Calculated properties

With HSE06@PBE, we obtain for LaSi2NbO8 [I-4m2, tetragonal] a calculated minimum direct band gap of 4.480 eV. With DFT (PBE), we obtain for NiSi2 [Fm-3m] (+2.4% biaxial strain in the (001) plane) a crystallographic density Dx of 4.639 g/cm³, a ⟨dNN⟩ of 2.374 angstrom, a shortest Si nearest-neighbour distance of 2.374 angstrom, a longest center-to-vertex distance in the Si coordination polyhedron of 2.374 angstrom and an out-of-plane strain ε⊥ for the (001) orientation of -3.147 %. When unstrained NiSi2 (Fm-3m) is measured, the density is 4.83 g/cm³. With GW (G0W0@PBE), we obtain for Al3As2Sb [Cm, monoclinic] a calculated minimum direct band gap of 1.675 eV. With DFT (PBE), we obtain for Hf3P2Se2S [Amm2, orthorhombic] (pressure: 6 GPa) a volume per atom of 19.2 Å3/atom. Calculations on Ge2V2Te5 [P-3m1, trigonal] with DFT (PBE) yield a spin polarization near the Fermi level of 95.20 % and a max. atomic spin moment ms of 2.007 Bohr magnetons. Calculations on C15 LuAl2 (ε_biax = +0.75% in the (001) plane) with revPBE yield a calculated electronic band gap of 0.00 eV. When unstrained LuAl2 (Fd-3m) is measured, the band gap is 0 eV (a metal, no gap). With PET-MAD-S 1.6 (machine-learned potential), we obtain for ZrNb3N4 [R-3m] (at 6 GPa) a volume per atom of 10.9 Å3/atom. With DFT (PBEsol), we obtain for Fe5Co2Ni3 [P2/m, monoclinic] (uniaxial [010] strain of +2%, laterally clamped) (remark: doubtful) an E_strained − E_unstrained of 3.815 meV/atom. Calculations on ordered Sn0.5Ge0.5O [Cmc2_1, orthorhombic] (pressure: 3 GPa) with rev-vdW-DF2 yield a longest center-to-vertex distance in the Sn coordination polyhedron of 2.426 angstrom and a ΔV/V0 of -8.096 %. Calculations on LaScIn2O6 [R32, rhombohedral] with MACE-MPA-0 (machine-learned potential) (remark: without LO-TO splitting) yield a highest Γ-point phonon frequency of 609 cm-1. Calculations on Ba2ZrMoO6 [Fm-3m, cubic] ([111] axis strained uniaxially by -3.6%) with DFT (LDA) yield a volume per atom of 13.3 Å3/atom. Calculations on CsLiCrO4 [F-43m, cubic] (ε_biax = +3% in the (111) plane) with r²SCAN+rVV10 (remark: without LO-TO splitting) yield a highest Γ-point phonon frequency of 961 cm-1. Calculations on Sn [Imma, orthorhombic] with RPBE yield a volume per atom of 29.7 Å3/atom. In the lab, Sn (I41/amd) shows a volume of 27.06 Å³/atom (298 K, diffraction). With rSCAN, we obtain for TaW3Mo2 [Cm] (-3% uniaxial strain along [010]) a mean density of states in a window of roughly ±0.2 eV centred on EF of 0.403 states/eV per atom. With DFT (PBEsol), we obtain for Al5PAs4 [R3m] a me* of 0.31 m₀. Calculations on Li3Fe3PdO8 [R-3m] with rSCAN yield a magnetization M of 1.00 μB/atom. With DFT (PBE), we obtain for Sr3P2As4I4 [P3m1, trigonal] a crystallographic density Dx of 3.888 g/cm³, a ⟨dNN⟩ of 2.668 angstrom, a unit cell dimension a of 6.966 angstrom, a c of 11.51 angstrom and a d_avg (Sr site to first-shell neighbours) of 3.471 angstrom. Calculations on PtPdNi2Si4 [Pm, monoclinic] ((100) in-plane biaxial strain of +2%, no out-of-plane cell relaxation) with SCAN yield a mean density of states in a window of roughly ±0.2 eV centred on EF of 0.282 states/eV per atom. With PET-OMat-S (machine-learned potential), we obtain for ordered Ge0.7Si0.3 [R3m, rhombohedral] a bulk elastic modulus of 65 GPa. With DFT (PBEsol), we obtain for ordered AlP0.5As0.5 [R3m, rhombohedral] an enthalpy of formation of -0.50 eV/atom. With DFT (PBEsol), we obtain for TiPdSi2 [Pmn21] (+1% uniaxial strain along [001], other dimensions held) a mean density of states in a window of roughly ±0.2 eV centred on EF of 0.422 states/eV per atom, an E_strained − E_unstrained of 1.099 meV/atom and an axial stress under uniaxial loading (tensile positive) of 2.673 GPa. Calculations on ordered SnS0.5Se0.5 [R-3m, rhombohedral] with PET-OMat-S (machine-learned potential) yield a volume per atom of 26.4 Å3/atom. Calculations on Ba3Al2Si2 [Immm, orthorhombic] (ε_biax = -0.5% in the (001) plane) with DFT (r2SCAN) yield a unit cell dimension a of 4.284 angstrom, a lattice constant b of 5.115 angstrom, a c of 20.02 angstrom, a crystallographic density Dx of 3.952 g/cm³, a ⟨dNN⟩ of 2.960 angstrom and a shortest Al nearest-neighbour distance of 2.538 angstrom. Measurements on Ba3Al2Si2 (Immm) find a = 4.204, b = 5.081, c = 19.57 Å (diffraction, on the paper's own axes). With DFT (PBE), we obtain for an atomically thin sheet of HfSSe a CBM depth below vacuum of 5.65 eV.